{"formula": "monoclinic iridium silicide IrSi", "sg": "P21/c, No. 14", "case": "(010) facet, 15.9 Å film", "experiment": "IrSi (Pnma): work function = 5.08 eV (photoemission in UHV)", "xc": "HSE06", "workfunction [eV]": 4.75}
{"formula": "Ti6CuTe2", "sg": "P-62m", "case": "(10-10) surface, 12.2 Å film", "xc": "r²SCAN", "γ_surf [J/m^2]": 1.42}
{"formula": "CoCuAl2", "sg": "Fm-3m", "case": "(110) surface, 4.1 Å film", "xc": "LDA", "remark": "doubtful: it includes the strain energy of another functional's geometry", "γ_surf [J/m^2]": 1.81}
{"formula": "monoclinic rubidium tin antimonide Rb2SnSb2", "sg": "C2/c, No. 15", "case": "Si substitutional on Sb (SiSb), 1 in 12", "xc": "r²SCAN", "computed maximum gap around the Fermi energy [eV]": 0.650, "computed occupied-unoccupied gap [eV]": 0.650}
{"formula": "tetragonal Cs2SnCl2I2", "sg": "I4/mmm, No. 139", "experiment": "optical gap = 2.62 eV (powder, diffuse reflectance)", "xc": "HSE12s", "computed min. direct gap [eV]": 2.094}
{"formula": "orthorhombic strontium scandium silver telluride SrScAgTe3", "sg": "Cmcm, No. 63", "xc": "AM05", "E_f [eV per atom]": -1.07}
{"formula": "Sr2LaTe3", "sg": "P-3m1", "xc": "PBEsol", "incompressibility [GPa]": 43}
{"formula": "hexagonal V5BGe3", "sg": "P63/mcm, No. 193", "case": "Cr substitutional on vanadium (Cr(V)) (8-fold site), 1 in 20", "xc": "PBEsol", "energy of substitution [eV]": 0.67}